Simulation summary

* cubic Ba2CoWO6 (space group Fm-3m, no. 225): r²SCAN+D3 unit cell dimension a 8.078 Å; vs experimental value: a = 8.108 Å (diffraction)
* monoclinic InBr3 (space group C2/m, no. 12): r²SCANh unit cell dimension a 6.804 Å, b-axis lattice constant 11.772 Å, c 6.939 Å, crystallographic angle β 107.87 °; vs experimental value: a = 6.646, b = 11.641, c = 6.633 Å (diffraction, on the paper's own axes)
* perovskite BaSnO3: PBE0 unit cell dimension a 4.121 Å; vs experimental value: a = 4.13 Å (powder XRD)
* fergusonite LaNbO4 (space group C2/c, no. 15): r²SCAN+D4 unit cell dimension a 7.364 Å, b-axis lattice constant 11.511 Å, c 5.217 Å, crystallographic angle β 131.25 °; vs experimental value: a = 7.358, b = 11.538, c = 5.213 Å (single crystal, single-crystal X-ray diffraction, on the paper's own axes)
* orthorhombic BaLa2In2S7 (space group Pbam, no. 55): PBEsol unit cell dimension a 11.488 Å, b-axis lattice constant 12.256 Å, c 4.046 Å
* orthorhombic SrHfO3 (space group Pnma, no. 62): MS2 unit cell dimension a 5.787 Å, b-axis lattice constant 8.149 Å, c 5.757 Å; vs experimental value: a = 4.069 Å (perovskite, on the paper's own axes)
* orthorhombic CsTmZnTe3 (space group Cmcm, no. 63): LDA unit cell dimension a 4.257 Å, b-axis lattice constant 16.357 Å, c 11.253 Å; vs experimental value: a = 4.347, b = 16.712, c = 11.516 Å (153 K, diffraction, on the paper's own axes)
* thortveitite-type Mn2P2O7: r2SCAN unit cell dimension a 6.637 Å, b-axis lattice constant 8.570 Å, c 4.545 Å, crystallographic angle β 102.79 °; vs experimental value: a = 6.62, b = 8.578, c = 4.538 Å (powder, 296 K, X-ray diffraction, on the paper's own axes)